Computed values

With HSE03, we obtain for Mg<sub>2</sub>Ca<sub>2</sub>AsTe<sub>2</sub>Cl (Imm2) a theoretical minimum direct energy gap of 1.916 eV. With hybrid DFT (HSE06), we obtain for VNbO<sub>5</sub> (P4/nmm) (under an applied pressure of 9 GPa) a theoretical minimum direct energy gap of 3.185 eV. Calculations on SnSi<sub>3</sub>O<sub>8</sub> (C2/m) (with the lattice vectors of GeSi<sub>3</sub>O<sub>8</sub>) with LAK yield a theoretical minimum direct energy gap of 5.686 eV. With AM05, we obtain for IrTiP (F-43m) a theoretical minimum direct energy gap of 1.407 eV. With DD-PBE0, we obtain for NaRb2TlBr6 (R-3) (on the lattice of NaRb2TlCl6) a theoretical minimum direct energy gap of 3.451 eV. With hybrid DFT (HSE06), we obtain for Zn<sub>3</sub>BeSe<sub>2</sub>STe (Cm) a theoretical minimum direct energy gap of 2.382 eV. With revM11, we obtain for InAgSTe (I2<sub>1</sub>2<sub>1</sub>2<sub>1</sub>) a theoretical minimum direct energy gap of 5.346 eV. With HSE12, we obtain for Sn<sub>3</sub>Ge<sub>2</sub>SiN<sub>8</sub> (R3m) a theoretical minimum direct energy gap of 2.353 eV. Calculations on YCuSe2 (R-3m) with hybrid DFT (HSE06) yield a theoretical minimum direct energy gap of 3.390 eV. Calculations on SnCu<sub>2</sub>Te<sub>3</sub> (Imm2) (ε<sub>biax</sub> = +3% in the (010) plane) with HSE12s (remark: doubtful) yield a theoretical minimum direct energy gap of 0.336 eV. With hybrid DFT (HSE06), we obtain for Pb<sub>2</sub>SeTe (P4/nmm) a theoretical minimum direct energy gap of 0.811 eV. Measurements on PbSe0.5Te0.5 (alloy, Fm-3m) find a band gap of 0.3 eV (300 K, optical gap). Calculations on ZrMg<sub>6</sub>O<sub>8</sub> (Fm-3m) with evGW@r2SCAN yield a theoretical minimum direct energy gap of 7.837 eV. Calculations on PtSnS<sub>2</sub>Te<sub>2</sub> (P2/m) (-2.4% uniaxial strain parallel to [100]) with HSE12s yield a theoretical minimum direct energy gap of 0.508 eV. With HSE06+D3(BJ), we obtain for YBiO2I2 (P4mm) (+2% biaxial strain in the (001) plane) a theoretical minimum direct energy gap of 2.956 eV, an E(ε) − E(0) of 8.231 meV/atom and an average in-plane stress (σ<sub>xx</sub> + σ<sub>yy</sub>)/2 (tensile > 0) of 2.814 GPa. With DFT-PBEsol, we obtain for Sc2InN3 (P-3m1) (+1% uniaxial strain along [0001], other dimensions held) a theoretical minimum direct energy gap of 2.008 eV. With MN12-SX, we obtain for BaPbF6 (R-3) a theoretical minimum direct energy gap of 5.800 eV. Calculations on rock-salt BaO (Fm-3m) with HSEsol yield a theoretical minimum direct energy gap of 3.231 eV. As measured, it has a smallest direct gap of 3.98 eV (NaCl type, single crystal, 2 K, direct gap at X point). With GW (G0W0 from r2SCAN), we obtain for Cu<sub>2</sub>CaSiS<sub>4</sub> (I-42m) a theoretical minimum direct energy gap of 2.819 eV. With r2SCAN+D3(BJ), we obtain for PbZr<sub>2</sub>GeS<sub>6</sub>Se<sub>2</sub> (Cm) (ε<sub>biax</sub> = +1% in the (100) plane) a theoretical minimum direct energy gap of 0.956 eV. With hybrid DFT (HSE06), we obtain for SnPb<sub>3</sub>O<sub>6</sub> (R-3) (+1% uniaxial strain parallel to [11-20]) a theoretical minimum direct energy gap of 2.429 eV. Calculations on CaCs<sub>2</sub>S<sub>2</sub> (Ibam) with hybrid DFT (HSE06) yield a theoretical minimum direct energy gap of 3.862 eV. Calculations on SnSrNa<sub>2</sub>S<sub>4</sub> (I-42m) with HSEsol yield a theoretical minimum direct energy gap of 3.448 eV. In experiments on SnSrNa2S4 (R3c), the band gap is 3.12 eV (powder, optical absorption edge). With PBEsol+D3(BJ), we obtain for chalcopyrite zinc silicon phosphide (I-42d) (ε<sub>biax</sub> = +0.5% in the (001) plane) a theoretical minimum direct energy gap of 1.134 eV. Experiment gives unstrained ZnSiP2 (I-42d) a smallest direct gap of 2.96 eV (300 K, electroreflectance). With hybrid DFT (HSE06), we obtain for Sn<sub>2</sub>Pb<sub>2</sub>Se<sub>2</sub>TeS (Cm) (-1.6% uniaxial strain parallel to [010]) (remark: doubtful: the cells may differ in a second way, such as a distortion that only some of them made, so their differences needn't come from the stated change) a theoretical minimum direct energy gap of 0.548 eV, an E(ε) − E(0) of 2.100 meV/atom and a tension-positive uniaxial stress of -1.005 GPa. With DFT (LDA), we obtain for molybdenum dinitride (P-6m2) (ε<sub>biax</sub> = +1.5% in the (0001) plane) a theoretical minimum direct energy gap of 1.093 eV. With hybrid DFT (HSE06), we obtain for InSc<sub>3</sub>Zn<sub>2</sub>O<sub>8</sub> (R-3m) a theoretical minimum direct energy gap of 4.756 eV. With DSH, we obtain for half-Heusler RuTaSb a theoretical minimum direct energy gap of 2.447 eV. With hybrid DFT (HSE06), we obtain for calcium trisulfide (Aea2) (ε<sub>biax</sub> = -1.5% in the (001) plane) a theoretical minimum direct energy gap of 1.940 eV. With hybrid DFT (HSE06), we obtain for K5H4F (R-3m) a theoretical minimum direct energy gap of 4.746 eV. Calculations on ZrIn<sub>2</sub>ZnN<sub>4</sub> (I-4) with evGW@r2SCAN yield a theoretical minimum direct energy gap of 3.032 eV. With DFT (LDA), we obtain for geikielite (magnesium titanate) (ε<sub>biax</sub> = +3% in the (11-20) plane) a theoretical minimum direct energy gap of 3.464 eV. Experiment gives unstrained MgTiO3 (R-3) a band gap of 3.7 eV (298 K). Calculations on PbZn3S3Te (P3m1) (on the lattice of HgZn3S3Te) with r2SCAN0 yield a theoretical minimum direct energy gap of 2.687 eV.